Calculated properties

| compound | symmetry | method | volume [Å³/atom] | expt. |
|---|---|---|---|---|
| rhombohedral Sc3Ni8Al | R3m | r2SCAN | 13.0 | - |
| Lu2Cu2In | P4/mbm | r2SCAN | 19.7 | - |
| tetragonal NiAgAl2 | P4/mmm | r2SCAN | 13.9 | - |
| triclinic divanadium pentoxide | P-1 | r2SCAN | 13.6 | V2O5 (Pmmn): volume = 12.80 Å³/atom (292 K, diffraction) |
| tetragonal BeIn2S4 | I-42m | r2SCAN | 22.8 | - |
| tetragonal SrCaSn | P4/nmm | r2SCAN | 36.1 | SrCaSn (Pnma): volume = 35.12 Å³/atom (diffraction) |
| orthorhombic V4CAs2 | Pbam | r2SCAN | 13.1 | - |
| monoclinic PtTe5 | C2/m | r2SCAN+rVV10 | 28.8 | - |
| tetragonal SrFeAgP | P4/nmm | r2SCAN | 20.9 | - |
| hexagonal SrAg4Zn | P-6m2 | r2SCAN | 21.1 | - |
| monoclinic PdGa2Br8 | C2/m | r2SCAN+rVV10 | 31.0 | volume = 33.46 Å³/atom (diffraction) |
| monoclinic Er3Pd7P4 | C2/m | r2SCAN | 16.3 | - |
| triclinic Na5U2Cl12 | P-1 | r2SCAN+U | 25.0 | - |
| InCmCl6 | C2 | r2SCAN+rVV10 | 28.8 | - |
| Mg2PdSn2 | C2/m | r2SCAN | 22.1 | - |
| orthorhombic Co2Te3O7(SeO3) | Pnma | r2SCAN+U | 14.5 | - |